Computed values

corundum-type gallium oxide by r2SCAN => energy at which optical absorption first reaches 10 per micrometre 4.824 eV, spectral reflectance at 589 nm 11.01 %, n(589 nm) 1.993, k (589 nm) 0.000, n(193 nm) 2.256, k (193 nm) 0.302 [experimental value: Ga2O3 (R-3c): refractive index = 2.01 (film, 269 nm, at 633 nm, spectroscopic ellipsometry)]
Sc2Ge2O5 (#164) by SG4 (remark: doubtful: the k-mesh, or the interpolation on it, may be too coarse) => energy at which optical absorption first reaches 10 per micrometre 2.221 eV
AgBGeO4 (#82) by DD-RSH-CAM => energy at which optical absorption first reaches 10 per micrometre 7.764 eV, spectral reflectance at 589 nm 5.928 %, n(589 nm) 1.644, k (589 nm) 0.000, n(193 nm) 1.834, k (193 nm) 0.020
Zr2PtS6 (#162), +2% biaxial strain in the (0001) plane, other dimensions held by HSE06+D3 => energy at which optical absorption first reaches 10 per micrometre 2.413 eV, spectral reflectance at 589 nm 29.71 %, n(589 nm) 3.396, k (589 nm) 0.003, n(193 nm) 1.928, k (193 nm) 1.778
Bi2O2S (Pnnm) by r2SCAN (remark: doubtful: the cell's symmetry or starting geometry may have kept it from a lower structure) => energy at which optical absorption first reaches 10 per micrometre 2.291 eV, spectral reflectance at 589 nm 34.19 %, n(589 nm) 3.813, k (589 nm) 0.106, n(193 nm) 1.348, k (193 nm) 2.278
InB3AsSb3 (#38) by HSE06 => energy at which optical absorption first reaches 10 per micrometre 2.573 eV, spectral reflectance at 589 nm 34.08 %, n(589 nm) 3.785, n(193 nm) 1.587, k (193 nm) 3.063
YAlO2S (#99), -1.2% biaxial strain in the (001) plane by PBEsol => energy at which optical absorption first reaches 10 per micrometre 4.354 eV, spectral reflectance at 589 nm 16.01 %, n(589 nm) 2.334, k (589 nm) 0.000, n(193 nm) 2.557, k (193 nm) 1.159
POCl3 (Pmn21), at 3 GPa by OFR2 => energy at which optical absorption first reaches 10 per micrometre 5.638 eV, spectral reflectance at 589 nm 8.530 %, n(589 nm) 1.825, k (589 nm) 0.000, n(193 nm) 2.300, k (193 nm) 0.495
BaAlInPo4 (#89) by HSE06 => energy at which optical absorption first reaches 10 per micrometre 2.052 eV, spectral reflectance at 589 nm 35.75 %, n(589 nm) 3.878, k (589 nm) 0.592, n(193 nm) 1.333, k (193 nm) 2.054
Ca2HfGeO6 (#87) by r2SCAN => energy at which optical absorption first reaches 10 per micrometre 6.051 eV, spectral reflectance at 589 nm 11.38 %, n(589 nm) 2.018, k (589 nm) 0.000
NiAs-type BaO (P63/mmc), -0.8% biaxial strain in the (11-20) plane by PBEsol => energy at which optical absorption first reaches 10 per micrometre 3.688 eV, spectral reflectance at 589 nm 16.20 %, n(589 nm) 2.347, k (589 nm) 0.000, n(193 nm) 2.430, k (193 nm) 1.249 [experimental value: unstrained BaO (Fm-3m): refractive index = 1.98 (at 589 nm, made by fusion)]
KAlSe2 (I4/mcm) by r2SCAN => energy at which optical absorption first reaches 10 per micrometre 4.372 eV, spectral reflectance at 589 nm 15.43 %, n(589 nm) 2.294, k (589 nm) 0.000, n(193 nm) 2.681, k (193 nm) 1.959
Cd2MgSSe2 (P-3m1) by WC => energy at which optical absorption first reaches 10 per micrometre 2.409 eV, spectral reflectance at 589 nm 32.16 %, n(589 nm) 3.606, k (589 nm) 0.211, n(193 nm) 1.638, k (193 nm) 1.884
TlCaF3 (Pm-3m) by HSE06 => energy at which optical absorption first reaches 10 per micrometre 5.925 eV, spectral reflectance at 589 nm 5.671 %, n(589 nm) 1.625, k (589 nm) 0.000, n(193 nm) 2.135, k (193 nm) 0.316
CuAu-I ordered InGaAs2 (P-4m2) by evGW@r2SCAN => energy at which optical absorption first reaches 10 per micrometre 2.197 eV, spectral reflectance at 589 nm 34.78 %, n(589 nm) 3.834, k (589 nm) 0.388, n(193 nm) 1.812, k (193 nm) 2.735
CuPN2 (#122), +2.4% biaxial strain in the (001) plane by LDA => energy at which optical absorption first reaches 10 per micrometre 3.131 eV, spectral reflectance at 589 nm 22.63 %, n(589 nm) 2.814, k (589 nm) 0.015, n(193 nm) 2.267, k (193 nm) 0.857
In3Ga5P5As3 (#25) by r2SCAN => energy at which optical absorption first reaches 10 per micrometre 2.315 eV, spectral reflectance at 589 nm 33.69 %, n(589 nm) 3.740, k (193 nm) 2.780
TeSe3O8 (#6) by HSE06+D3(BJ) => energy at which optical absorption first reaches 10 per micrometre 5.188 eV, spectral reflectance at 589 nm 12.42 %, n(589 nm) 2.089, k (589 nm) 0.000, n(193 nm) 2.515, k (193 nm) 1.238
Y6ScInN8 (#10) by HSE06 => energy at which optical absorption first reaches 10 per micrometre 2.357 eV, spectral reflectance at 589 nm 26.19 %, n(589 nm) 3.085, k (589 nm) 0.179, n(193 nm) 2.558, k (193 nm) 1.024
Sc2AlNbO7 (C2/m), C2/m order with 0% unlike pairs by HSE12 => energy at which optical absorption first reaches 10 per micrometre 6.070 eV, spectral reflectance at 589 nm 9.601 %, n(589 nm) 1.898, k (589 nm) 0.000, n(193 nm) 2.455, k (193 nm) 0.312
NaCdF3 (R3c), +2% uniaxial strain along [11-20] by DD-PBE0 => energy at which optical absorption first reaches 10 per micrometre 9.379 eV, spectral reflectance at 589 nm 2.169 %, n(589 nm) 1.345, k (589 nm) 0.000, n(193 nm) 1.404, k (193 nm) 0.000
Ba2ZrPbO6 (#12) by r2SCAN => energy at which optical absorption first reaches 10 per micrometre 3.554 eV, spectral reflectance at 589 nm 15.14 %, n(589 nm) 2.274, k (589 nm) 0.000, n(193 nm) 2.674, k (193 nm) 1.336
SrPbZn2Cl8 (#82) by HSE06 => energy at which optical absorption first reaches 10 per micrometre 5.598 eV, spectral reflectance at 589 nm 9.570 %, n(589 nm) 1.896, k (589 nm) 0.000, n(193 nm) 2.250, k (193 nm) 1.034
ZrTiPd2Si2 (R3m), +1.6% biaxial strain in the (11-20) plane by r2SCAN => energy at which optical absorption first reaches 10 per micrometre 1.606 eV, spectral reflectance at 589 nm 56.42 %, n(589 nm) 5.604, k (589 nm) 2.798, n(193 nm) 1.679, k (193 nm) 2.674